hybrid DFT (HSE06) run on Cs3Cu2Cl7 (Ccce) finished: highest Cu on-site moment magnitude within atom-centered spheres = 0.64 Bohr magnetons
hybrid DFT (HSE06) run on C16H28CuN4O14 (P-1) finished: highest Cu on-site moment magnitude within atom-centered spheres = 0.76 Bohr magnetons
hybrid DFT (HSE06) run on C8H5CuN7O2 (P-1) finished: highest Cu on-site moment magnitude within atom-centered spheres = 0.73 Bohr magnetons
hybrid DFT (HSE06) run on CuSeO4·5H2O (P-1) finished: highest Cu on-site moment magnitude within atom-centered spheres = 0.81 Bohr magnetons
hybrid DFT (HSE06) run on CaRu3O12 (R3c) finished: highest Ru on-site moment magnitude within atom-centered spheres = 0.26 Bohr magnetons, highest O on-site moment magnitude within atom-centered spheres = 0.10 Bohr magnetons
hybrid DFT (HSE06) run on LiUCl5 (C2/c) finished: highest U on-site moment magnitude within atom-centered spheres = 1.87 Bohr magnetons
hybrid DFT (HSE06) run on barium manganite (P63cm) finished: highest Mn on-site moment magnitude within atom-centered spheres = 2.58 Bohr magnetons [expt.: ordered moment 1.31 μB (for Mn, at 1.7 K, by neutron diffraction, on a powder)]
hybrid DFT (HSE06) run on Pa2SbN2 (I4/mmm) finished: highest Pa on-site moment magnitude within atom-centered spheres = 0.28 Bohr magnetons